When CaSnZn2O4 [P2/m] is calculated with PBEsol, the volume is 12.1 Å³/atom.
We ran PBEsol on KHgPS4 [I-4] and found that its volume is 29.5 Å³/atom.
When VPSe [Immm] (+1.5% biaxial strain in the (001) plane) is calculated with PET-OMat-S (machine-learned potential), the volume is 15.6 Å³/atom.
We ran SevenNet-l3i5 (machine-learned potential) on Tl2TiFCl4 [P4/mmm] and found that its volume is 28.7 Å³/atom.
When Na2ScRuO6 [P4/mmm] (P4/mmm order with 67% unlike pairs) is calculated with PBEsol (remark: doubtful), the volume is 12.1 Å³/atom.
We ran PET-OMat-S (machine-learned potential) on MgZr3N4 [Pm-3m] and found that its volume is 11.8 Å³/atom.
We ran r²SCAN on FeCu7 [Fm-3m] and found that its volume is 11.7 Å³/atom.
We ran HSE06 on Mg4PdCu2 [R-3m] and found that its volume is 17.6 Å³/atom.
When MnPd5As [P4/mmm] (-2% biaxial strain in the (001) plane) is calculated with PET-OMat-S (machine-learned potential) (remark: not the ground state), the volume is 15.6 Å³/atom.
We ran SevenNet-0 (machine-learned potential) on TaNi7 [Fm-3m] (+3% uniaxial strain along [110]) and found that its volume is 11.7 Å³/atom.
We ran PBEsol on Fe5Ga2Al [I4/mmm] (spins ferromagnetic) and found that its volume is 11.5 Å³/atom.
When CoPt3 [I4/mmm] is calculated with EAM (force field), the volume is 13.9 Å³/atom. Measurements on CoPt3 (Pm-3m) find a volume of 14.06 Å³/atom (diffraction).
We ran rVV10 on C2H6IAs [Pbca] and found that its volume is 13.8 Å³/atom.
When ZrS3 [Cmcm] (+1% uniaxial strain along [001]) is calculated with GFN1-xTB (tight binding) (remark: doubtful: it relaxed to a cell whose proportions differ from the given one's by over 8%), the volume is 19.2 Å³/atom.
We ran LDA on CaIrFeGe2 [I-4m2] and found that its volume is 16.4 Å³/atom.
When ordered Cd0.5Zn0.5Se0.75Te0.25 [C2] is calculated with PET-MAD-S 1.6 (machine-learned potential), the volume is 27.0 Å³/atom.
When ordered Zr0.5Ti0.5O2 [Pmmm] (+1.2% uniaxial strain along [010]) is calculated with r²SCAN, the volume is 11.8 Å³/atom.
When C12H16CdN2O8 [C2/m] is calculated with r2SCAN+D3(BJ)-ATM, the volume is 9.5 Å³/atom. In experiments on C12H16CdN2O8 (C2/m), the volume is 9.86 Å³/atom (293 K, diffraction).
When RuBi2 [C2/m] is calculated with SCAN, the volume is 25.3 Å³/atom.
We ran rev-vdW-DF2 on O [P4_2/mnm] (at 2 GPa) and found that its volume is 14.5 Å³/atom.
When cubic PbHfO3 [Pm-3m] is calculated with HSE06, the volume is 13.9 Å³/atom. When PbHfO3 (Pbam) is measured, the volume is 14.12 Å³/atom (diffraction).
When Eu2MnH6 [P-3m1] is calculated with MACE-MPA-0 (machine-learned potential), the volume is 10.3 Å³/atom.
When Zr3MnAl3Si2 [P-62m] is calculated with rMS-RPBEl, the volume is 16.8 Å³/atom.
When Cu3AsS3Se [Cm] is calculated with PBEsol, the volume is 18.7 Å³/atom.
When Nb3VO6 [P6_322] is calculated with MACE-MPA-0 (machine-learned potential), the volume is 12.3 Å³/atom.
We ran PBEsol on Au2Ni2In2BiSb [Pm] and found that its volume is 20.1 Å³/atom.
When 18R-SnSe2 is calculated with rev-vdW-DF2, the volume is 26.2 Å³/atom. In experiments on SnSe2 (P-3m1), the volume is 25.74 Å³/atom (diffraction).
We ran PET-OMat-S (machine-learned potential) on La2YIn3S6 [C2/m] (+0.75% biaxial strain in the (010) plane) and found that its volume is 28.4 Å³/atom.
When Co5CuGa4 [P4/mmm] is calculated with PBEsol, the volume is 11.5 Å³/atom.
When YAlCl6 [C2] is calculated with HSE06+D3, the volume is 27.1 Å³/atom.
We ran rVV10 on C12H11Cl3CoN6 [P-1] (at 2 GPa) and found that its volume is 10.5 Å³/atom. Experiment gives C12H11Cl3CoN6 (P-1) at ambient pressure a volume of 11.87 Å³/atom (100 K, diffraction).
When Ta4RuCo7 [P2/m] (+2.4% biaxial strain in the (001) plane) is calculated with PBEsol, the volume is 12.9 Å³/atom.